ZrSSe (P3m1) by rev-vdW-DF2 => modulus of rigidity (Hill average) 25.65 GPa, isotropic Young's modulus in the Voigt–Reuss–Hill (VRH) scheme 62.66 GPa, elastic stiffness coefficient c11 126.0 GPa, elastic stiffness coefficient c12 26.20 GPa, elastic stiffness coefficient c13 10.30 GPa
tetragonal ZrO2, -1.2% biaxial strain in the (110) plane by PBE => atomic volume 11.3 Å³ per atom [experiment: unstrained ZrO2 (P42/nmc): volume = 11.13 Å³/atom (diffraction)]
TiNbAl4 (Amm2) by LDA => electronic DOS in a window of about ±0.2 eV centered on the Fermi energy 0.407 states/eV per atom
PdCoNi2 (P-6m2) by PET-OMat-S (machine-learned potential) (remark: without LO-TO splitting) => ω_max(Γ) 295 cm⁻¹
GaAlB3N5 (R3m), +0.75% biaxial strain in the (11-20) plane by PBEsol (remark: doubtful) => m_e* 0.45 m0
Hf2MoNb2N5 (I4mm), on the lattice of Hf2ZrNb2N5 by PBE => mean nearest-neighbour (NN) spacing 2.202 Å, mean bond length between the Mo site and its 6 nearest neighbours 2.262 Å
Zr2CSn MAX phase (P63/mmc) by PW91 => atomic volume 18.3 Å³ per atom
VAl2 (I4/mmm) by PBEsol (remark: not the ground state) => electronic DOS in a window of about ±0.2 eV centered on the Fermi energy 0.960 states/eV per atom, average Fermi velocity 2.719 10⁵ m/s, electron spin polarization in an energy window around E_F 24.05 %, largest on-site spin moment 0.483 μ_B
Cr2AlC MAX phase, at 3 GPa by PBE => electronic DOS in a window of about ±0.2 eV centered on the Fermi energy 0.838 states/eV per atom
AgTlTe2 (I-4m2) by r2SCAN+rVV10 => atomic volume 29.2 Å³ per atom [experiment: volume = 29.23 Å³/atom (diffraction)]
AgSnAs (P4_2/mmc), on the lattice of AgPbAs by PBE => electronic DOS in a window of about ±0.2 eV centered on the Fermi energy 0.308 states/eV per atom
InAl6Sb5As2 (Imm2) by PET-MAD-S 1.6 (machine-learned potential) => lowest zone-centre optic mode frequency (negative when imaginary) 37.93 cm⁻¹
ScInN2 (P4/mmm) by PBE => elastic stiffness coefficient c33 275.6 GPa, elastic stiffness coefficient c44 126.3 GPa, Poisson's ratio ν_H in the Hill approximation 0.240, polycrystalline longitudinal sound velocity 7.182 km/s, shear sound speed (polycrystalline) 4.199 km/s, Debye characteristic temperature from elastic data 600.4 K
NaTmO2 (I41/amd), -1.5% biaxial strain in the (001) plane by PBE => largest on-site spin moment 1.824 μ_B, elastic strain energy 4.737 meV atom⁻¹, mean in-plane normal stress in the tension-positive convention -3.679 GPa
TiNbCAs (R3m) by PBEsol (remark: without LO-TO splitting) => ω_max(Γ) 606 cm⁻¹
Ba2TiSnO6 (Pmm2) by HSE06 => calculated bandgap energy 3.12 eV
AgCu3Al (R3m) by PET-OMat-S (machine-learned potential) => modulus of rigidity (Hill average) 35.42 GPa, isotropic Young's modulus in the Voigt–Reuss–Hill (VRH) scheme 96.55 GPa, elastic stiffness coefficient c11 170.8 GPa, elastic stiffness coefficient c12 97.88 GPa, elastic stiffness coefficient c13 80.49 GPa, elastic stiffness coefficient c33 198.3 GPa
LaScHf2O7 (C2), +1.6% uniaxial strain along [010], other dimensions held by CHGNet 0.3.0 (machine-learned potential) => elastic strain energy 1.361 meV atom⁻¹, axial stress under uniaxial loading (tensile positive) 1.689 GPa
V4C3Si (P6_3/mmc) by r2SCAN => electronic DOS in a window of about ±0.4 eV centered on the Fermi energy 0.575 states/eV per atom, modulus of rigidity (Hill average) 158.6 GPa, isotropic Young's modulus in the Voigt–Reuss–Hill (VRH) scheme 393.8 GPa, elastic stiffness coefficient c11 445.4 GPa, elastic stiffness coefficient c12 158.3 GPa, elastic stiffness coefficient c13 165.6 GPa
Ca2Mn2SiGe3 (Immm) by PBE => net magnetization 0.74 μB per atom
Ni3Cu (Cmmm) by PBE => electronic DOS in a window of about ±0.2 eV centered on the Fermi energy 1.281 states/eV per atom, average Fermi velocity 2.714 10⁵ m/s, electron spin polarization in an energy window around E_F -66.69 %, largest on-site spin moment 0.589 μ_B
SiGeO4 (P21/c) by HSE06@PBE => calculated bandgap energy 5.10 eV
Hf4SO7 (P1), -1% uniaxial strain along [010] by LDA => elastic strain energy 0.697 meV atom⁻¹, axial stress under uniaxial loading (tensile positive) -1.803 GPa
HgZnS2 (P3m1), -0.8% uniaxial strain along [0001] by HSE06@PBE => calculated minimum direct band gap 1.340 eV
Mo6NiTe8 (R-3) by SevenNet-l3i5 (machine-learned potential) => lowest zone-centre optic mode frequency (negative when imaginary) -114.8 cm⁻¹
MoSSe (P-6m2), P-6m2 order with 5% unlike pairs by HSE06@PBE => calculated bandgap energy 0.87 eV [experiment: MoSSe (P3m1): optical gap = 1.78 eV (film, 1 layer, 0 K, photoluminescence of the neutral exciton)]
TeS2 (P4_32_12) by PET-MAD-S 1.6 (machine-learned potential) => atomic volume 27.1 Å³ per atom
Ir2Au2Ga3Al3 (Pm) by LDA => a 5.179 Å, length of lattice vector b 4.230 Å, unit-cell edge length c 7.352 Å, density 11.02 g/cm³, mean nearest-neighbour (NN) spacing 2.509 Å, angle between the a and c axes of the conventional cell 91.45 degrees
Cd2ZnS2Se (Imm2), -3.6% uniaxial strain along [010] by PET-MAD-S 1.6+D3(BJ) (machine-learned potential) => atomic volume 23.7 Å³ per atom
Y3TiO6 (P-62m), +1.5% biaxial strain in the (0001) plane by r2SCAN => net magnetization 0.08 μB per atom
Rb5Sr2As3 (I4/mmm) by PBEsol => calculated bandgap energy 0.00 eV
kesterite Cu2ZnSnSe4 (I-4), -0.75% uniaxial strain along [001] by PBEsol => elastic strain energy 0.155 meV atom⁻¹, axial stress under uniaxial loading (tensile positive) -0.286 GPa